Compound & Symmetry & System & Method & Remark & Mean atomic volume [Å^3/atom] & experimental value \\
\hline
A15 V$_{3}$Co & - & - & mBEEF & - & 12.2 & - \\
AlB2-type ZrB$_{2}$ & - & - & optPBE-vdW & - & 10.4 & volume = 10.18 Å³/atom (diffraction) \\
BaSbP & Cmmm & under 4.5 GPa & PBEsol & - & 26.9 & - \\
CuAl2-type In$_{2}$Cu & I4/mcm & - & PBEsol & - & 19.1 & - \\
YPdZnSi$_{2}$ & I$\bar{4}$m2 & - & MACE-MPA-0 (machine-learned potential) & - & 17.1 & - \\
Na$_{2}$LiGaI$_{4}$ & I4/mmm & - & SCAN & - & 32.6 & - \\
PbBi$_{2}$HfO$_{6}$ & R3 & - & AM05 & - & 15.7 & - \\
BaZrO3 & R-3c & - & SG4 & - & 14.6 & BaZrO3 (Pm-3m): volume = 14.73 Å³/atom (diffraction) \\
NbMoSi$_{4}$ & C2/m & - & SevenNet-l3i5 (machine-learned potential) & - & 14.2 & - \\
MgCdZn$_{4}$O$_{6}$ & Pmm2 & - & PET-OMat-S+D3(BJ) (machine-learned potential) & - & 12.8 & - \\
ordered In$_{0.5}$Ga$_{0.25}$Al$_{0.25}$N & P$\bar{4}$2m & biaxially strained by -3% in the (001) plane & MS-B86bl & - & 12.9 & - \\
CaLaNiCu & Amm2 & ε_[001] = -4.5%, uniaxial & PBEsol & - & 21.9 & - \\
TiRhPtIn & I$\bar{4}$m2 & - & PBEsol & - & 15.6 & - \\
ordered In$_{0.25}$Ga$_{0.25}$Al$_{0.5}$P$_{0.5}$Sb$_{0.5}$ & Pm & - & AM05 & - & 25.7 & - \\
Sr$_{2}$Au$_{2}$ZnSi$_{5}$ & Amm2 & ε_[100] = +1%, uniaxial & MACE-MPA-0 (machine-learned potential) & - & 20.1 & - \\
La$_{2}$AuAl$_{7}$ & P$\bar{4}$m2 & - & MACE-MPA-0 (machine-learned potential) & - & 20.8 & - \\
LaPdMnGe$_{2}$ & I$\bar{4}$m2 & - & GAM & - & 20.1 & - \\
ZrAs2O6F2 & P-3m1 & - & r2SCAN+D3(BJ) & - & 14.8 & - \\
ordered TiTa$_{0.5}$Nb$_{0.5}$Ge$_{2}$As$_{2}$ & I4mm & - & HSE06 & - & 16.5 & - \\
Be4SO7 & F-43m & - & r²SCAN & - & 7.8 & - \\
SrSc$_{2}$ZrO$_{6}$ & P$\bar{3}$m1 & - & vdW-DF-cx & - & 13.6 & - \\
IrRu & R$\bar{3}$m & - & SCAN & - & 13.4 & - \\
La2SSeH2 & P-3m1 & - & PBEsol & - & 18.1 & - \\
Mg$_{4}$NiGa & I422 & - & vdW-DF3-opt1 & - & 17.9 & - \\
MnNi$_{2}$ & Fd$\bar{3}$m & - & LDA & not the ground state & 11.2 & - \\
Sr₃AuN & Pm-3m & - & PBEsol & - & 26.7 & - \\
TiAl$_{4}$ & I4/mmm & - & PBEsol & - & 16.0 & - \\
Ti$_{2}$InC MAX phase & - & biaxially strained by +3.6% in the (10$\bar{1}$0) plane & PET-OMat-S (machine-learned potential) & - & 16.1 & - \\
K$_{2}$NaInI$_{4}$ & P2/m & ε_[010] = +1.5%, uniaxial & PBEsol & - & 40.1 & - \\
Pt$_{3}$Se$_{4}$Te$_{2}$ & P3m1 & under 1 GPa & HSE06+D3(BJ) & - & 20.0 & - \\
BaPdCuGa & R3m & biaxially strained by -3% in the (0001) plane & AM05 & - & 21.9 & - \\
TiNbMoZn & P4mm & - & AM05 & - & 15.6 & - \\